Computed values

DFT-HSE06 run on ordered In0.375Ga0.125Al0.5Sb0.875As0.125 (Pm) finished: excess enthalpy over a mechanical mixture of Pm In3GaAl4Sb8 and Pm In3GaAl4As8 = 5.253 meV atom⁻¹
r²SCAN+rVV10 run on TiSn2PtSe8 (P3m1), neutral Sn vacancy defect (Vac_Sn) (site 2 of 2), 36-atom supercell, elemental reference states finished: formation energy E_f = 4.55 eV
DFT-r2SCAN run on CrIr (P-6m2) finished: lattice constant a = 2.664 angstrom, lattice constant c = 4.193 angstrom, ρ_calc = 15.74 g cm⁻³, mean nearest-neighbour distance = 2.600 angstrom, separation of the closest pair of atoms = 2.600 angstrom
DFT-HSE06 run on La3ZnN (R-3c), (11-20) surface, 10.6 Å film finished: DOS within ~0.2 eV of EF = 0.571 states/eV per atom
DFT-HSE06 run on YMn2Si2 (I4/mmm), (100) slab, 7.7-Å-thick slab (remark: doubtful: it includes the strain energy of another functional's geometry) finished: surface formation energy = 1.71 J m-2
DFT-r2SCAN run on Rb2CoNi2S4 (Fmmm), neutral Co vacancy, 36-atom cell finished: net magnetic moment of the simulation cell (spin only) = 4.998 μB, largest on-site spin moment = 1.432 μB
DFT-PBEsol run on CaZrP (P4/nmm), (100) slab, 18.5-Å-thick slab finished: surface formation energy = 1.31 J m-2
BEEF-vdW run on Hf2WPt (Cmmm) finished: DOS within ~0.4 eV of EF = 0.682 states/eV per atom
DFT-r2SCAN run on Nb14MoRh (P4/mmm), Ta substituting for Nb (site 1 of 5), 1 in 28 finished: lattice constant a = 6.528 angstrom, lattice constant c = 6.557 angstrom, doped-site bond distance d_avg, averaged over the 8 nearest neighbours = 2.847 angstrom, volumetric strain based on volume per atom = -0.003 %
DFT-PBEsol run on C54 RuAl2, Os at the Ru position (Os_Ru), 1 out of 8 finished: energy of substitution = 0.44 eV
vdW-DF2 run on LaZn2In, (001) film, thickness t ≈ 8 Å (ordered-cell indices), Cd substitution at the outermost In sites finished: work function = 3.41 eV
SOGGA11 run on Pb2TiSnO6 (R3), Bi at the Pb position (Bi_Pb) (site 2 of 2), 1 out of 8 (remark: doubtful: it includes the strain energy of another functional's geometry) finished: energy of substitution = 1.75 eV
DFT-r2SCAN run on TaCu5 (P4/mmm) finished: cell volume per atom = 12.6 Å^3/atom
Stillinger-Weber (force field) run on HgZn3S4 (Amm2) finished: arithmetic mean of the Voigt and Reuss shear moduli = 30.06 GPa, isotropic Young's modulus in the Voigt–Reuss–Hill (VRH) scheme = 81.10 GPa, Poisson's ratio (Hill) = 0.349, polycrystalline longitudinal sound velocity = 5.020 km/s, aggregate shear-wave velocity VS = 2.417 km/s, Debye temperature from elastic constants = 292.4 K
r²SCAN+SOC run on B2 RhIn, Ga at the In position (Ga_In), 1 out of 16 finished: DOS within ~0.4 eV of EF = 0.483 states/eV per atom
DFT (LDA) run on SnPtO4 (I41md), (110) slab, 6.9-Å-thick slab (remark: doubtful: it includes the strain energy of another functional's geometry) finished: surface formation energy = 1.91 J m-2
DFT-r2SCAN run on Ti4Ag3 (I4/mmm) finished: DOS within ~0.2 eV of EF = 0.560 states/eV per atom
TASK run on BaCd (Pm-3m) finished: DOS within ~0.2 eV of EF = 0.698 states/eV per atom, mean Fermi velocity ⟨vF⟩ = 6.721 10⁵ m/s
DFT-r2SCAN run on ordered Hf0.125Ti0.875N (C2/m) finished: lattice constant a = 6.047 angstrom, unit-cell parameter b = 8.549 angstrom, lattice constant c = 6.058 angstrom
DFT-PBEsol run on Fe7Ir (I4/mmm), neutral Fe vacancy defect (Vac_Fe) (site 3 of 3), 32-atom host supercell, Ir-rich regime finished: formation energy E_f = 2.20 eV
DFT-HSE06 run on LaSnO (P4/nmm), C at the O position (C_O), 1 out of 8 finished: DOS within ~0.4 eV of EF = 0.311 states/eV per atom
TM run on Y2NbVSe8 (I-4) (remark: doubtful: the cell and its end members may not have kept one structure) finished: excess enthalpy over a mechanical mixture of I41/a YVSe4 and I41/a YNbSe4 = 2.736 meV atom⁻¹
rev-vdW-DF2 run on ordered SnS1.5Te0.5 (P3m1), neutral interstitial Sn (Sn_i), 24-atom supercell, elemental reference states finished: formation energy E_f = -0.27 eV
DFT-r2SCAN run on TaSn2S6 (C2/m), sheet, 2 ML finished: work function = 5.55 eV
DFT-r2SCAN run on MgCo (Fd-3m), neutral antisite Co on the Mg sublattice (Co_Mg), periodic cell with 24 atoms (remark: doubtful: the cells may differ in a second way, such as a distortion that only some of them made, so their differences needn't come from the stated change) finished: DOS within ~0.4 eV of EF = 0.637 states/eV per atom, spin polarization near the Fermi level = -46.94 %
PET-MAD-S 1.6 (machine-learned potential) run on TaWMo4Al2 (R-3m) finished: elastic stiffness constant C44 = 66.98 GPa, Poisson's ratio (Hill) = 0.331, polycrystalline longitudinal sound velocity = 5.363 km/s, aggregate shear-wave velocity VS = 2.694 km/s, Debye temperature from elastic constants = 359.2 K
DFT (LDA) run on Sr5SnSe6 (C2/m), (010) surface, 6.5 Å film finished: ionization energy = 3.03 eV
DFT-HSE06 run on LiYbCu2P2 (P-3m1), (10-10) slab, 6.8-Å-thick slab finished: calculated bandgap = 0.00 eV
r²SCAN+rVV10 run on KIO3 (R3), neutral K vacancy (12-fold site), 40-atom cell, from the pure elements (remark: doubtful: it includes the strain energy of another functional's geometry) finished: formation energy E_f = 5.26 eV
rVV10 run on HfTe2Se (Pm) finished: DOS within ~0.4 eV of EF = 0.285 states/eV per atom, arithmetic mean of the Voigt and Reuss shear moduli = 15.93 GPa, isotropic Young's modulus in the Voigt–Reuss–Hill (VRH) scheme = 41.27 GPa, Γ-point frequency of the computational cell's topmost phonon branch = 210.6 cm^-1, excess enthalpy over a mechanical mixture of P-1 HfTe3 and P-1 HfSe3 = 15.28 meV atom⁻¹, Poisson's ratio (Hill) = 0.296
DFT-HSE06 run on magnesium metagermanate ilmenite, As at the Ge position (As_Ge), 1 out of 8 finished: calculated maximum bandgap in the neighbourhood of the Fermi energy = 3.401 eV, calculated gap between the highest occupied and lowest unoccupied levels = 1.250 eV, net magnetic moment of the simulation cell (spin only) = 1 μB, largest on-site spin moment = 0.259 μB [experiment: undoped MgGeO3 (Pbca): optical gap 5.68 eV (polycrystal, 295 K, diffuse reflectance)]
DFT-HSE06 run on kesterite-type Cu2ZnGeTe4, Ir at the Cu position (Ir_Cu) (site 2 of 2), 1 out of 8 (remark: doubtful: a missing or small moment may come from starting with too little spin, or none) finished: energy of substitution = 2.04 eV